Calculations on MgCd2Zn2O5 in Cc with DFT-r2SCAN yield a volume of 13 Å³/atom.
Measurements on Ta2Ni (I4/mcm) find a volume of 15.55 Å³/atom (diffraction). With rVV10, we obtain for CuAl2-type Ta2Ni in I4/mcm a volume of 16 Å³/atom.
With DFT-HSE06, we obtain for orthorhombic Ga$_4$SnSb$_2$Te in Fmm2 (biaxial ε$_∥$ = +2.4%, (001) plane) a volume of 30 Å³/atom.
With PET-OMat-S (machine-learned potential), we obtain for trigonal W$_2$CoNi$_2$Si$_4$ in P3m1 a volume of 14 Å³/atom.
Calculations on rhombohedral La$_4$Ag$_2$PbGa in R-3m (under uniaxial strain of +1.2% in the [11-20] direction) with MACE-MPA-0 (machine-learned potential) yield a volume of 29 Å³/atom.
Calculations on rhombohedral Mg$_3$SnSe$_2$Te$_2$ in R3m with DFT-r2SCAN yield a volume of 25 Å³/atom.
With SCAN, we obtain for Zr3P4 in I-43d a volume of 17 Å³/atom.
Calculations on tetragonal ordered SnS$_{0.5}$Te$_{0.5}$ in P4/mmm with DFT (LDA) yield a volume of 27 Å³/atom.
Calculations on orthorhombic potassium sodium niobate (KNaNb$_2$O$_6$) in Amm2 with DFT-r2SCAN yield a volume of 13 Å³/atom.
Calculations on hexagonal ZnMoN$_2$ in P-6m2 with DFT-r2SCAN yield a volume of 10 Å³/atom.
With SevenNet-0 (machine-learned potential), we obtain for hexagonal SrAu$_3$Ni$_2$ in P6/mmm a volume of 19 Å³/atom.
Calculations on orthorhombic ordered Sn$_{0.6}$Si$_{0.4}$ in Imma with SCAN+rVV10 yield a volume of 28 Å³/atom.